Simulation summary

Compound; Space group; Theory; Result; measured
Zr4C3N; R-3m; r²SCAN; "average Bader volume per Zr atom 11.5 Å³; average Bader volume per C atom 14.5 Å³; average Bader volume per N atom 13.5 Å³"; -
Sr2IF3; C2/m; r²SCAN; "computed direct gap E_g^dir 4.87 eV; computed band gap with SOC 4.59 eV"; -
painite (CaAl9ZrO15(BO3)); -; r²SCAN shifted to the HSE06 gap; "long-wavelength limit of the optical refractive index n_∞ 1.75; ε_∞ 3.07; index of refraction n for 589 nm light 1.77; birefringence Δn at long wavelengths 0.025; birefringence (λ = 589 nm) 0.027; Abbe number (ν_d) 71"; refractive index 1.787 (painite, at 589 nm, along c), size of the birefringence 0.029 (painite, single crystal, at 589 nm)
CsRbPdH2; R3m; r²SCAN+rVV10; formation energy from the elements -0.27 eV per atom; -
indium(III) selenide; Imm2; r²SCAN+rVV10; "Bader partial charge averaged over In sites 1.11 e; Bader partial charge averaged over Se sites -0.74 e"; -
Zr2Cu; I4/mcm; r²SCAN; formation energy from the elements -0.11 eV per atom; Zr2Cu (I4/mmm): formation enthalpy -32.85 kJ/mol (high-temperature calorimetry)
Zr2NiP2; P63/mmc; r²SCAN; "reflectance at 450 nm 43 %; reflectance at 550 nm 56 %; reflectance at 633 nm 52 %; reflectance at 650 nm 51 %"; -
TlCoNbSe3; P21/m; r²SCAN; effective mass of electrons 0.83 m_e; -
Ce8MnS17; C2/m; r²SCAN; S 3p-band center vs. E_F (occupied states) -2.69 eV; -
YTi2Pd9; P4/mmm; r²SCAN; "EFG V_zz (Y) 0.62 ×10²¹ V/m²; EFG asymmetry parameter η at the Y site 0.00; EFG V_zz (Ti) -0.43 ×10²¹ V/m²; EFG asymmetry parameter η at the Ti site 0.00; magnitude of C_Q(Ti) 2.54 MHz; position of the highest-frequency peak in the titanium NQR spectrum 0.545 MHz"; -
Ca2FeRhO6; P21/c; HSE; computed direct gap E_g^dir 1.18 eV; -
C16H32N2O9; C2; r²SCAN+rVV10; 46 component of the elastic stiffness tensor in Voigt notation 0.8 GPa; -
NaCaCeCl6; P-31c; r²SCAN+U; computed direct gap E_g^dir 2.16 eV; -
Ac4CuO7; C2/m; r²SCAN+U; formation energy from the elements -3.23 eV per atom; -
Zr4Ni2In5; P2/m; r²SCAN; mean imaginary part of the interband dielectric function from 800 to 2500 nm 35; -
CaPuO2(SeO3)2; P-1; r²SCAN+U; "minimum selenium–oxygen bond distance d_min 1.67 angstrom; minimum plutonium–oxygen bond distance d_min 1.74 angstrom; minimum calcium–oxygen bond distance d_min 2.33 angstrom"; -